Simulation summary

rock-salt yttrium mononitride in Fm-3m, #225 by r2SCANh → calculated lowest direct bandgap 1.56 eV, calculated E_gap with SO coupling 1.12 eV, volumetric mass density 5.84 g/cm^3, E_hull (compound itself excluded from the hull) -343 meV per atom; vs experimental value: smallest direct gap 1.45 eV (powder, optical absorption edge), band gap 1.5 eV, density 5.89 g/cm³ (X-ray density)
tetragonal Be1 Ge1 P2 in I-42d, #122 by HSE06+D3 → calculated lowest direct bandgap 1.81 eV, volumetric mass density 3.56 g/cm^3, E_hull (compound itself excluded from the hull) -38 meV per atom
YVO4 in I41/amd by r2SCAN+rVV10 → calculated lowest direct bandgap 3.33 eV; vs experimental value: band gap 3.8 eV
chalcopyrite copper aluminium diselenide in I-42d, #122 by HSE06 → calculated lowest direct bandgap 2.30 eV, calculated E_gap with SO coupling 2.26 eV; vs experimental value: band gap 2.7 eV (chalcopyrite, direct), band gap 2.67 eV (295 K)
hexagonal Li1 Mo2 O8 Tl3 in P6_3mc, #186 by HSE06 → calculated lowest direct bandgap 4.78 eV
MgMnTe2 in P-4m2 by HSE06 → calculated lowest direct bandgap 3.25 eV
rhombohedral NaAsF6 (sodium hexafluoroarsenate) in R-3, #148 by HSE06 → calculated lowest direct bandgap 8.41 eV
monoclinic C2 O6 Rb1 Sm1 in C2/c, #15 by HSE06 (remark: 4f levels left out) → calculated lowest direct bandgap 6.17 eV